optB86b-vdW gives an α-AlNaO2(11-20) slab (7.2 Å slab) an ionization energy of 5.01 eV.
HSEsol predicts that a zinc-blende GaAs(110) slab (4.0 Å slab) has an ionization energy of 5.71 eV. When the (110) surface of GaAs (F-43m) is measured, the ionisation energy is 5.5 eV (zinc blende, single crystal, (110) face, cleaved in UHV).
RPBE+D3(BJ) gives a (110) film of InAs (about 9 Å thick, with P for the outermost As) an ionization energy of 5.16 eV.
DFT-PBEsol predicts that a ZrSe2(100) slab (space group Pca21, orthorhombic) (6.7 Å slab) has an ionization energy of 4.14 eV. In experiments on ZrSe2 (P-3m1), the ionisation energy is 6.12 eV (single crystal, (001) face, photoemission).
SCAN gives a vacancy-ordered double perovskite PtK2Br6(111) slab (18.3 Å slab) an ionization energy of 6.52 eV.
DFT (LDA) predicts that a B1 PbS(001) slab (5.9 Å slab) has an ionization energy of 4.56 eV. When PbS (Fm-3m) is measured, the ionisation energy is 5 eV (photoemission threshold).
DFT (LDA) gives a slab model of the (110) surface of CsI (approx. thickness 11 Å, Tl instead of the outermost Cs) an ionization energy of 6.03 eV.
PBEsol+D3 predicts that a rutile-type CaBr2(001) slab (6.6 Å slab) has an ionization energy of 6.19 eV.
DFT-PBE predicts that a Cd2AsCl(11-20) slab (space group P3m1, trigonal) (8.8 Å slab) has an ionization energy of 5.14 eV.
DFT-PBEsol gives a Si(001) slab (space group C2/m, monoclinic) (17.3-Å-thick slab passivated with hydrogen) an ionization energy of 4.82 eV.
DFT (r2SCAN) predicts that a nanosheet of CoCl2 has an ionization energy of 6.71 eV.
PBE+D3(BJ) predicts that a nanosheet of Sb2Se2Te (space group R3m, rhombohedral) (number of layers: 1) (remark: doubtful) has an ionization energy of 4.91 eV.
HSEsol predicts that a nanosheet of Sc4SeS5 (remark: doubtful) has an ionization energy of 7.15 eV.
TPSS predicts that an AlCoO3(0001) slab (space group R-3, rhombohedral) (12.9 Å slab) has an ionization energy of 6.13 eV.
HSE03 gives the (10-10) surface of AgLiCl2 (space group R-3m) (7.5 Å film) an ionization energy of 7.13 eV.
r²SCAN+D3(BJ) predicts that a NaH(110) slab (space group Fm-3m, cubic) (6.8 Å slab) has an ionization energy of 4.41 eV.
DFT-PBE predicts that a nanosheet of Ga3InSe2S2 (space group Pm, monoclinic) (number of layers: 1) has an ionization energy of 5.77 eV.
optB86b-vdW gives S_Te (6-fold site) in a sheet of Bi2Te3 (1 out of 21) an ionization energy of 5.59 eV.
DFT-PBE predicts that a Mg2AsI(11-20) slab (space group R3m, rhombohedral) (8.9 Å slab) has an ionization energy of 5.08 eV.
DFT-PBE predicts that a TiHfO4(010) slab (space group P2/c, monoclinic) (11.2 Å slab) has an ionization energy of 7.66 eV.
DFT-PBE predicts that a HfC(0001) slab (space group P63/mmc, hexagonal) (7.0 Å slab) has an ionization energy of 3.99 eV.
DFT-PBEsol gives the (11-20) surface of CuPt-ordered GaAlAs2 (space group R3m) (8.0 Å film) an ionization energy of 5.21 eV.
PBEsol+D3 predicts that a 3C-SiC(110) slab (space group F-43m, cubic) (12.4-Å-thick slab passivated with hydrogen) has an ionization energy of 5.03 eV.
DFT (r2SCAN) predicts that the (11-20) surface of In2PSb (space group P3m1) (6.6 Å film) has an ionization energy of 5.22 eV.
DFT-PBE gives a BiSi2TaO8(100) slab (space group I-4m2, tetragonal) (6.9 Å slab) an ionization energy of 6.66 eV.
HSE06@PBE gives a nanosheet of NbS2Br2 (space group P-1, triclinic) (N = 2 layers) an ionization energy of 5.89 eV.
DFT-PBEsol gives a slab model of the (100) surface of HfO2 (approx. thickness 8 Å, S instead of the outermost O) an ionization energy of 6.58 eV.
DFT-PBE predicts that an Al2LiNaO4(010) slab (space group C2/m, monoclinic) (7.1 Å slab) has an ionization energy of 5.23 eV.
DFT (LDA) predicts that a slab model of the (010) surface of CaF2 (approx. thickness 8 Å, Cl instead of the outermost F) has an ionization energy of 7.01 eV.
DFT-PBEsol gives a tetragonal ZrO2(100) slab (9.0 Å slab) an ionization energy of 5.14 eV.
HSE06@PBE predicts that a nanosheet of GaInSe2 (space group Cm, monoclinic) (number of layers: 1) (remark: doubtful) has an ionization energy of 6.36 eV.
DFT (r2SCAN) gives the (010) surface of TiSiN2O (space group Cc) (11.6 Å film) an ionization energy of 5.37 eV.